Measurements on OTeTh (P4/nmm) find an optical gap of 1.45 eV (at an unstated temperature, by optical absorption, on a single crystal). According to PBE0, OTeTh (#129) (at the r²SCAN equilibrium geometry) (remark: it relaxed far from the starting structure) has a computed direct gap E_g^dir of 2.07 eV.

Experiment gives H2MgO2 (P-3m1) an electronic permittivity of 2.5 (brucite, single crystal, along c, square of measured refractive index). According to B3LYP, brucite (H2MgO2) has an electronic part of the relative permittivity (ε_el) of 2.35.

In the lab, CuO4W (P-1) shows a = 4.71, b = 5.845, c = 4.888 Å (on the paper's own axes). At the optB88-vdW level, triclinic CuO4W (#2) shows a unit-cell edge length a of 4.725 Å, a b of 4.916 Å, a c-axis length of 5.936 Å, an α of 87.65 deg, a lattice angle β of 82.31 deg and a γ of 87.10 deg.

According to DFT-PBEsol, Co2Na7O6 (#15) has a unit-cell edge length a of 14.738 Å, a b of 5.714 Å, a c-axis length of 10.445 Å and a lattice angle β of 105.29 deg.

Experiment gives F3KMg (Pm-3m) a C44 of 49.83 GPa. According to RPBE, perovskite F3KMg (#221) has a C33 of 99.8 GPa, a C44 of 41.0 GPa and a C66 of 41.0 GPa.

When O3SrZr (Pnma) is measured, the formation enthalpy is -1768 kJ/mol, or -3.664 eV/atom (orthorhombic perovskite, powder, 298.15 K, emf third-law analysis combined with binary oxide data). According to RPBE, O3SrZr (#62) has a formation energy per atom of -3.1 eV per atom.

When Ge (Fd-3m) is measured, the zone-centre TO phonon is 298 cm⁻¹ (diamond, 300 K, Raman) and the zone-centre LO phonon is 301 cm⁻¹ (300 K). According to revPBE, diamond-cubic Ge (#227) has a TO(Γ) frequency of 268 cm-1 and a Γ-point LO phonon wavenumber of 268 cm-1.

Measurements on H3O6RbSe2 (P212121) find an optical gap of 4.84 eV (single crystal, 293 K, optical absorption edge). At the r²SCAN+D4 level, H3O6RbSe2 (#19) shows a computed bandgap of 4.6 eV.

According to DD-RSH-CAM with spin-orbit coupling, Y-CsI3Sn (r2SCAN+rVV10 optimized structure) has a computed bandgap of 3.1 eV.

In experiments on MnSe2 (Pa-3), a = 6.43 Å (cubic). At the PBE+D3 level, pyrite-type MnSe2 (remark: D3 may have made this false) shows a unit-cell edge length a of 6.067 Å.

Experimentally, SYb (Fm-3m) has a = 5.691 Å. According to revTPSS, NaCl-type SYb has a unit-cell edge length a of 5.503 Å.

According to r²SCANh, Th3P4-type La3S4 has an aggregate shear modulus of 22.1 GPa, a polycrystalline Young's modulus E of 60.9 GPa, an effective isotropic Poisson ratio of 0.379, a C11 of 106 GPa, a C12 of 72.5 GPa and a C13 of 72.5 GPa.

As measured, CrS (C2/c) has an ordered moment of 3.4 μB (for Cr, 77 K). According to vdW-DF3-opt2, monoclinic CrS has a spin magnetic moment of Cr of 2.31 μB.

As measured, B3Ba5FO9 (Pnma) has an optical gap of 5.42 eV (orthorhombic, Sr5(BO3)3F type, single crystal, 80 K, optical absorption). At the PBE0 level, B3Ba5FO9 (#62) (at the r²SCAN equilibrium geometry) shows a computed direct gap E_g^dir of 6.42 eV.

In the lab, Li2BeF4 (R-3) shows a = 13.281, c = 8.888 Å (X-ray diffraction). At the DFT-HSE06 level, Li2BeF4 (R-3) shows a unit-cell edge length a of 13.325 Å and a c-axis length of 8.905 Å.

Experiment gives AsB (F-43m) a shear modulus of 128 GPa (cubic), a Young's modulus of 388 GPa (cubic, single crystal), a Poisson's ratio of 0.22 (cubic), a C11 of 285 GPa (zinc blende, single crystal, surface acoustic waves and picosecond ultrasonics) and a C12 of 79.5 GPa (cubic, single crystal, 298 K). At the HSE06+D3 level, cubic AsB shows an aggregate shear modulus of 146 GPa, a polycrystalline Young's modulus E of 332 GPa, an effective isotropic Poisson ratio of 0.140, a C11 of 308 GPa, a C12 of 76.9 GPa and a C13 of 76.9 GPa.